1. CaZrO3 (Cmcm), (010) surface, 20.7 Å film: HISS electron affinity 1.1 eV
2. TiS$_{2}$ (No. 12): r2SCAN+D3(BJ) volume 19 Å³/atom; vs experiment: TiS2 (P-3m1): volume = 19.14 Å³/atom (diffraction)
3. ScAl$_{2}$(10-10) surface (No. 194), 13.8-Å-thick slab: HISS (remark: doubtful: it includes the strain energy of another functional's geometry) surface energy 1.4 J/m2
4. SnO(010) surface (No. 19), 8.2-Å-thick slab: HSE06 computed band gap 2.3 eV; vs experiment: bulk SnO (P4/nmm): band gap = 0.7 eV (indirect, approximate)
5. MgCd$_{3}$SeTe$_{3}$ (No. 38), As dopant on a Se site, site fraction 1/4: HSE06 (remark: doubtful: it includes the strain energy of another functional's geometry) substitution energy 2.4 eV
6. InNbO4 (P2/c), (010) surface, 17.4 Å film: SCAN+rVV10 (remark: doubtful: it includes the strain energy of another functional's geometry) surface energy 1.1 J/m2
7. ZrFe$_{4}$Al$_{8}$ (No. 12), neutral Fe-on-Al antisite defect (14-fold site), pure-element reservoirs, 26-atom supercell: HSE06 (remark: doubtful: it includes the strain energy of another functional's geometry) defect formation energy 0.2 eV
8. hexagonal perovskite barium nickelate: PBEsol+DMFT largest lasting moment of a d shell in the paramagnet 0.029 μB, largest instantaneous moment of a d shell 1.176 μB
9. Ta$_{3}$Mo(100) surface (No. 12), 13.8-Å-thick slab: N12 (remark: doubtful: it includes the strain energy of another functional's geometry) surface energy 2.9 J/m2
10. Pd$_{2}$S$_{3}$ (No. 59), 2D slab, 2L: HSE06+D3 computed smallest direct gap 1.464 eV
11. TiNb$_{2}$Mo$_{3}$ (No. 123), Hf dopant on a Nb site, site fraction 1/8: PBEsol density of states within about 0.4 eV of the Fermi level 1.070 states/eV per atom
12. Cs$_{2}$K$_{2}$ZnBiSb (No. 160): SevenNet-0 (machine-learned potential) volume 52 Å³/atom